First-principles data

compound & symmetry & case & method & remark & result & experimental value \\
\hline
Mn$_2$Co$_3$Ni$_3$ & P$\bar{4}$m2, No. 115 & under uniaxial strain of -1% in the [001] direction & MEAM (force field) & - & volume 11.2 Å³ per atom & - \\
InGaO$_3$ & C2/m, No. 12 & - & GGA-PBE & - & effective mass of electrons 0.18 m_0 & - \\
TmMnB$_4$ & Pbam, No. 55 & - & GGA-PBE & - & volume 9.3 Å³ per atom & - \\
TiSiO$_4$ (titanium orthosilicate) & P$\bar{4}$m2, No. 115 & at p = 5 GPa & GGA-PBEsol & doubtful & cell parameter along the c axis 5.371 angstrom & - \\
Cd$_3$CTe & Pmmm, No. 47 & - & GGA-PBE & doubtful & b 4.362 angstrom & - \\
PbZrO$_3$ (lead zirconate) & Pm$\bar{3}$m, No. 221 & - & LDA & - & unit-cell edge length a 4.108 angstrom; D$_{calc}$ 8.299 g/cm3; average nearest-neighbor distance 2.224 angstrom & a = 4.16 Å (cubic perovskite, paraelectric, 523 K), density = 7.9826 g/cm³ (cubic perovskite, 520 K, X-ray density from lattice constant) \\
PbHfCO & P3m1, No. 156 & - & rev-vdW-DF2 & doubtful & unit-cell edge length a 3.671 angstrom; cell parameter along the c axis 6.358 angstrom & - \\
HfTi$_2$V$_3$N$_6$ & C2/m, No. 12 & - & GGA-PBEsol & - & formation energy -1.57 eV per atom & - \\
Sn$_3$GeSi$_2$N$_8$ & Pm, No. 6 & +0.75% equibiaxial strain in (010) & GGA-PBEsol & - & longest N–X distance (X = first-shell neighbor) 2.036 angstrom; ε$_{zz}$ (z normal to the (010) plane) -0.316 % & - \\
brookite (titanium dioxide) & - & +3% equibiaxial strain in (100) & SevenNet-0 (machine-learned potential) & - & volume 11.4 Å³ per atom & unstrained TiO2 (Pbca): volume = 10.72 Å³/atom (diffraction) \\
Sr2AlTaO6 & P4/mmm & - & r²SCAN & - & computed energy band gap 1.45 eV & - \\
ZrNbCN & P4mm, No. 99 & biaxially strained by +3% in the (001) plane, cell otherwise fixed & GGA-PBE & - & computed energy band gap 0.00 eV & - \\
PbSi$_3$C$_2$Ge$_2$ & P3m1, No. 156 & - & GFN1-xTB (tight binding) & - & volume 17.0 Å³ per atom & - \\
La$_2$FeRh$_2$Zn & Pnma, No. 62 & - & GGA-PBE & - & unit-cell edge length a 7.217 angstrom; b 4.222 angstrom; cell parameter along the c axis 16.19 angstrom & - \\
Ni$_3$Fe & R$\bar{3}$m, No. 166 & +1% equibiaxial strain in (11$\bar{2}$0) & GGA-PBEsol & - & cell parameter along the c axis 24.42 angstrom; D$_{calc}$ 8.999 g/cm3; average nearest-neighbor distance 2.443 angstrom; shortest Fe nearest-neighbour distance 2.443 angstrom; longest Fe–X distance (X = first-shell neighbor) 2.488 angstrom; ε$_{zz}$ (z normal to the (11$\bar{2}$0) plane) -0.686 % & - \\
NiAs-type barium oxide & P6$_3$/mmc, No. 194 & under uniaxial strain of -2.4% in the [1$\bar{1}$00] direction & GGA-PBEsol & doubtful & effective mass of electrons 0.52 m_0 & unstrained BaO (phase not stated): electron mass = 0.86 m_e (500 to 700 K, polaron, Hall mobility) \\
AuGa2 & Fm-3m & - & PBE+D3 & - & lowest Γ-point phonon frequency excluding acoustic modes (imaginary reported as negative) 147.1 1/cm & - \\
MoW$_3$S$_8$ & Pmm2, No. 25 & - & GFN1-xTB (tight binding) & - & volume 17.2 Å³ per atom & - \\
In$_4$P$_3$As & Cm, No. 8 & +0.5% equibiaxial strain in (001) & LDA & doubtful: the gap is so narrow that the bands may be crossed or inverted & computed direct gap E$_g$,dir 0.083 eV & - \\
zinc-blende ZnSe & F$\bar{4}$3m, No. 216 & - & r²SCAN & - & volume 22.7 Å³ per atom & volume = 22.76 Å³/atom (diffraction) \\
Na2O & Pn-3m & - & MACE-MPA-0 (machine-learned potential) & without LO-TO splitting & highest optical phonon frequency at Γ 436 1/cm & - \\
Au$_6$SnGe & Pmm2, No. 25 & - & GGA-PBEsol & - & D$_{calc}$ 15.94 g/cm3; average nearest-neighbor distance 2.868 angstrom; unit-cell edge length a 4.894 angstrom; b 5.825 angstrom; cell parameter along the c axis 5.017 angstrom; average nearest-neighbor distance at the 12-coordinate Au site 2.935 angstrom & - \\
Ni2Bi3 & P-3m1 & - & PET-OMat-S (machine-learned potential) & - & bulk modulus K 61 GPa & - \\
Pb2SnHf3O9 & P4/mmm & - & MACE-MPA-0 (machine-learned potential) & - & formation energy -2.67 eV per atom & - \\
moncheite (platinum ditelluride) & - & - & PBE+D3(BJ) & - & ρλ figure of merit for c-axis transport 16.49 10⁻¹⁶ Ω m² & - \\
PbFe$_3$Mn$_4$O$_{12}$ & R$\bar{3}$, No. 148 & - & PBE+U & - & unit-cell edge length a 10.66 angstrom; cell parameter along the c axis 6.567 angstrom & - \\
α-magnesium chloride & R$\bar{3}$m, No. 166 & - & PBE+D3(BJ) & doubtful & harmonic average of the effective mass of holes over crystal directions 1.245 m_0 & - \\
GaAl$_2$PAs$_2$ & P3m1, No. 156 & at p = 6 GPa & GGA-PBEsol & - & unit-cell edge length a 3.872 angstrom; cell parameter along the c axis 9.491 angstrom; D$_{calc}$ 4.104 g/cm3; average nearest-neighbor distance 2.354 angstrom; shortest P nearest-neighbour distance 2.312 angstrom; longest P–X distance (X = first-shell neighbor) 2.346 angstrom & - \\
GeTe & F-43m & - & rVV10 & - & near-Fermi-level density of states (DOS, window half-width ≈ 0.2 eV) 0.219 states/eV per atom; average electron speed at the Fermi level 3.596 10⁵ m/s; relative total energy (R3m phase taken as zero) 280.1 meV per atom & - \\
CoS2 & Pa-3 & - & GGA-PBEsol & - & near-Fermi-level density of states (DOS, window half-width ≈ 0.4 eV) 0.576 states/eV per atom; DOS spin polarization near E$_F$ 24.89 %; maximum local spin moment 0.730 μ_B & ordered moment = 0.85 μB (for Co, neutron diffraction) \\
InBi (indium bismuthide) & F$\bar{4}$3m, No. 216 & - & LDA & - & θ$_D$^el 145.9 K & InBi (P4/nmm): Debye temperature = 139.8 K (calorimetric, low-temperature specific heat) \\
GaAlO3 & R3m & -1% uniaxial strain along [1-100] & PBE+D3(BJ) & - & computed direct gap E$_g$,dir 1.961 eV & GaAlO3 (alloy, R-3c): band gap = 6.45 eV (film, XPS energy-loss onset) \\